Simulation summary

When Bi5SbSe2Te7 (space group P3m1, trigonal) is calculated with HSE06@PBE, the calculated smallest direct gap is 0.343 eV.

We ran HSE06 on mercuric sulfide (space group P6_3mc, hexagonal) and found that its calculated smallest direct gap is 0.405 eV. In the lab, HgS (hexagonal, P3121) shows a band gap of 2.0 eV (300 K).

We ran HSE06@PBE on a free-standing 2D crystal of InGaO2 and found that its calculated smallest direct gap is 2.457 eV.

When HfO2 (space group Pca21) (+3% shear strain between [100] and [010]) is calculated with PBE0@PBE, the calculated smallest direct gap is 7.271 eV. Measurements on unstrained HfO2 (monoclinic, P21/c) find a smallest direct gap of 5.61 eV (powder, 300 K, diffuse reflectance).

We ran HSE06@PBE on Al8P7As (space group R3) and found that its calculated smallest direct gap is 1.614 eV.

When KCu3O2 (space group R-3m, rhombohedral) (keeping the AgCu3O2 lattice) is calculated with r2SCAN+D4, the calculated smallest direct gap is 2.392 eV.

When InGaAl2N4 (space group I-4, tetragonal) is calculated with LDA, the calculated smallest direct gap is 2.259 eV.

When PbHgS2 (space group R-3m) (at 1 GPa) is calculated with HSE06, the calculated smallest direct gap is 1.428 eV.

We ran r²SCAN on CsCNS (space group Pnma, orthorhombic) ((001) plane strained biaxially by +1%) and found that its calculated smallest direct gap is 4.629 eV.

We ran GW (G0W0 from PBE) on LiBO2 (space group I-42d) (-1.5% uniaxial strain along [001], other dimensions held) and found that its calculated smallest direct gap is 10.01 eV. As measured, unstrained LiBO2 (P21/c) has an optical gap of 7.56 eV (vacuum-UV transmission cutoff).

We ran PBE0@PBE on Rb2GeS3 (space group C2/m, monoclinic) (+1% biaxial strain parallel to (100), zero out-of-plane strain) and found that its calculated smallest direct gap is 4.113 eV.

When Cd2SeS (space group Pmn2_1, orthorhombic) ((001) plane strained biaxially by +1.5%) is calculated with HSE06@PBE, the calculated smallest direct gap is 1.461 eV.

When Cu2CN2 (space group I4/mmm, tetragonal) (-2.25% biaxial strain parallel to (100), zero out-of-plane strain) is calculated with GW (G0W0 from PBE), the calculated smallest direct gap is 2.035 eV.

When zinc metasilicate (space group Ibam, orthorhombic) is calculated with LDA, the calculated smallest direct gap is 3.625 eV.

When Ca2SnZrO6 (space group Fm-3m) (at 5 GPa) is calculated with PBE0@PBE, the calculated smallest direct gap is 6.413 eV.

When B-Ta2O5 (space group C2/c) is calculated with PBE0@PBE, the calculated smallest direct gap is 5.918 eV. When Ta2O5 (Amm2) is measured, the band gap is 4.0 eV (powder, diffuse reflectance).

We ran LDA on Pb4Zn2SeTe5 (space group Pm) (+1% uniaxial strain along [100], other dimensions held) and found that its calculated smallest direct gap is 0.896 eV.

We ran GGA-PBEsol on 3C-silicon carbide (space group F-43m, cubic) and found that its calculated smallest direct gap is 4.443 eV. Experiment gives it a smallest direct gap of 6.0 eV (3C, 298 K).

When alpha-SnSe (space group Pnma) is calculated with rev-vdW-DF2 (remark: doubtful), the calculated smallest direct gap is 0.670 eV. In the lab, SnSe (Pnma) shows a smallest direct gap of 1.2 eV (orthorhombic, 300 K).

We ran HSE06 on ceria (cerium dioxide) (space group Fm-3m, cubic) (+2% strain along the [110] axis, no transverse cell relaxation) and found that its calculated smallest direct gap is 3.521 eV. As measured, unstrained CeO2 (cubic fluorite, Fm-3m) has a smallest direct gap of 3.27 eV (powder, UV-vis absorption).

When corundum-type In2O3 (space group R-3c) (+1% biaxial strain in the (0001) plane) is calculated with GGA-PBEsol, the calculated smallest direct gap is 1.137 eV. In experiments on In2O3 (Ia-3), the optical gap is 3.75 eV (undoped).

We ran GW (G0W0 from PBE) on cubic LAO ((111) plane strained biaxially by -1%) and found that its calculated smallest direct gap is 4.936 eV. When unstrained LaAlO3 (R-3c) is measured, the band gap is 5.6 eV (single crystal, optical measurement).

We ran HSE06@PBE on Ga4Se3S (space group P3m1) (+1% uniaxial strain along [1-100]) and found that its calculated smallest direct gap is 1.529 eV.

When hexagonal yttria (space group P-3m1, trigonal) (P = 10 GPa) is calculated with PBE0, the calculated smallest direct gap is 7.105 eV. As measured, Y2O3 (cubic, Ia-3) at ambient pressure has a band gap of 5.6 eV.

When PbFCl (space group P4/nmm) (on the lattice of BaFCl) is calculated with HSE06@PBE, the calculated smallest direct gap is 4.239 eV. In the lab, unstrained PbFCl (P4/nmm) shows a band gap of 5.2 eV (single crystal, reflection spectroscopy).

We ran HSE06 on zinc-blende boron antimonide and found that its calculated smallest direct gap is 3.739 eV.

We ran LDA on Pb2YTaF12 (space group C222) and found that its calculated smallest direct gap is 4.357 eV.

When K2Y2S3O (space group Pm, monoclinic) is calculated with GGA-PBEsol, the calculated smallest direct gap is 2.192 eV.

We ran PBEsol0 on gallium(III) arsenide and found that its calculated smallest direct gap is 1.498 eV. In experiments on it, the band gap is 1.4 eV (zincblende).

We ran PBE0 on zinc-blende tin carbide (remark: doubtful: the pseudopotential, basis or grid may have caused an error) and found that its calculated smallest direct gap is 3.175 eV.

When MoCr2Si6 (space group C222) (-0.8% biaxial strain in the (001) plane) is calculated with GGA-PBEsol, the calculated smallest direct gap is 0.451 eV.

We ran HSE06 on a free-standing 2D crystal of titania and found that its calculated smallest direct gap is 4.636 eV.